Simulation summary

PET-OMat-S (machine-learned potential) predicts that AlNbNiRu (space group I4̄m2) (at 6 GPa) (remark: without LO-TO splitting) has an ω_max(Γ) of 339 1/cm. DFT (PBEsol) predicts that B2 AlCo (space group Pm3̄m) (ε_biax = +3% in the (111) plane, all other strains zero) (remark: without LO-TO splitting) has an ω_max(Γ) of 333 1/cm. PET-OMAD-S (machine-learned potential) predicts that AlAs₃BIn (space group Cm) (remark: without LO-TO splitting) has an ω_max(Γ) of 596 1/cm. DFT (PBEsol) predicts that Ba3Al2 (space group P-3m1) (remark: without LO-TO splitting) has an ω_max(Γ) of 174 1/cm. vdW-DF2 gives RuAl2 (space group I4/mmm) (remark: without LO-TO splitting) an ω_max(Γ) of 413 1/cm. rVV10 predicts that GeS₂Se₆Sn₃ (space group P3m1) (+2.4% [11̄00] uniaxial strain) (remark: without LO-TO splitting) has an ω_max(Γ) of 286 1/cm. DFT (PBEsol) predicts that In3Ga2Sb5 (space group R3m) (remark: without LO-TO splitting) has an ω_max(Γ) of 205 1/cm. DFT (PBEsol) gives Ag₃InSr₂ (space group Cm) (at 2 GPa) (remark: without LO-TO splitting) an ω_max(Γ) of 154 1/cm. DFT (PBEsol) gives SrMn2Sb2 (space group P-3m1) (remark: not the ground state; without LO-TO splitting) an ω_max(Γ) of 239 1/cm. hybrid DFT (HSE06) predicts that InNaO₂ (space group I4̄2d) (remark: doubtful: it relaxed to a cell whose proportions differ from the given one's by over 8%; without LO-TO splitting) has an ω_max(Γ) of 644 1/cm. PET-OMAD-S (machine-learned potential) gives HfW₃ (space group P4/mmm) (remark: without LO-TO splitting) an ω_max(Γ) of 210 1/cm. DFT (PBEsol) predicts that BaCaSi₂Zn₂ (space group P3̄m1) (remark: without LO-TO splitting) has an ω_max(Γ) of 296 1/cm. DFT (PBEsol) predicts that CuIn₄Ni (space group P4/mmm) (remark: without LO-TO splitting) has an ω_max(Γ) of 192 1/cm. Measurements on O2V (low-temperature phase, P21/c) find a highest zone-centre phonon of 710 cm⁻¹ (infrared-active, E perpendicular to a_m, infrared spectroscopy). LDA+U predicts that O₂V (space group Fm3̄m) (remark: without LO-TO splitting) has an ω_max(Γ) of 550 1/cm. DFT (r2SCAN) predicts that BrNa₂O₆Sc (space group R3̄) (in the Na₂ScO₆I lattice) (remark: without LO-TO splitting) has an ω_max(Γ) of 697 1/cm. PBEsol+U gives BaLi₂O₄Ti (space group I4̄2m) (remark: without LO-TO splitting) an ω_max(Γ) of 691 1/cm. DFT (PBEsol) predicts that Zn5S2SeTe2 (space group R3m) (+1.5% uniaxial strain along [1-100], other dimensions held) (remark: without LO-TO splitting) has an ω_max(Γ) of 319 1/cm. In the lab, unstrained InP (zinc blende (B3), F-43m) shows a highest zone-centre phonon of 306.9 cm⁻¹ (confocal micro-Raman). GFN1-xTB (tight binding) predicts that ZB InP (+2% (110) biaxial strain) (remark: without LO-TO splitting) has an ω_max(Γ) of 323 1/cm. In experiments on unstrained Ge (4-layer polytype, P63/mmc), the highest zone-centre phonon is 299 cm⁻¹ (powder, Raman). GFN1-xTB (tight binding) gives hexagonal-diamond Ge (space group P63/mmc) (+1% uniaxial strain along [1-100]) (remark: without LO-TO splitting) an ω_max(Γ) of 230 1/cm. DFT (PBEsol) predicts that Pt₆VW (space group P6̄m2) (remark: without LO-TO splitting) has an ω_max(Γ) of 209 1/cm. As measured, unstrained NiO4W (wolframite, monoclinic P2/c) has a highest zone-centre phonon of 890 cm⁻¹ (powder, Raman spectroscopy). MACE-MPA-0 (machine-learned potential) gives NiO₄W (space group P2/c) (+1.5% (010) biaxial strain) (remark: not the ground state; without LO-TO splitting) an ω_max(Γ) of 822 1/cm. optPBE-vdW predicts that Co₂CuHf (space group P4/mmm) (remark: without LO-TO splitting) has an ω_max(Γ) of 236 1/cm. When AsGa (P63mc) is measured, the highest zone-centre phonon is 267 cm⁻¹ (nanostructure, Raman scattering at room temperature). GFN1-xTB (tight binding) predicts that wurtzite AsGa (ε_biax = +3% in the (112̄0) plane, all other strains zero) (remark: without LO-TO splitting) has an ω_max(Γ) of 200 1/cm. r2SCAN+D3(BJ) predicts that alpha-Cl₂Mg (remark: without LO-TO splitting) has an ω_max(Γ) of 351 1/cm. PET-OMAD-S (machine-learned potential) gives Ni₂Sn₃ (space group P6₃/mmc) (remark: without LO-TO splitting) an ω_max(Γ) of 224 1/cm. DFT-LDA predicts that CGe₅Sn₂ (space group Cmm2) (remark: without LO-TO splitting) has an ω_max(Γ) of 497 1/cm. In the lab, OZn (P63mc) shows a highest zone-centre phonon of 551.7 cm⁻¹ (single crystal, 10 K, inelastic neutron scattering). DFT-LDA predicts that zinc-blende OZn (remark: without LO-TO splitting) has an ω_max(Γ) of 409 1/cm. DFT (r2SCAN) predicts that BaCaHf₂O₆ (space group Imm2) (remark: without LO-TO splitting) has an ω_max(Γ) of 805 1/cm. PET-OMAD-S (machine-learned potential) gives CaN₄SrZr₂ (space group P4mm) (remark: without LO-TO splitting) an ω_max(Γ) of 725 1/cm. MACE-MPA-0 (machine-learned potential) gives Cu₃Ti₂ (space group C2/m) (in the Ti₂Pd₃ lattice) (remark: without LO-TO splitting) an ω_max(Γ) of 191 1/cm. DFT (PBEsol) gives AsSc₂Se (space group P4/mmm) (remark: without LO-TO splitting) an ω_max(Γ) of 260 1/cm. DFT (r2SCAN) predicts that BaCu₂NSi₂ (space group I4/mmm) (remark: without LO-TO splitting) has an ω_max(Γ) of 939 1/cm.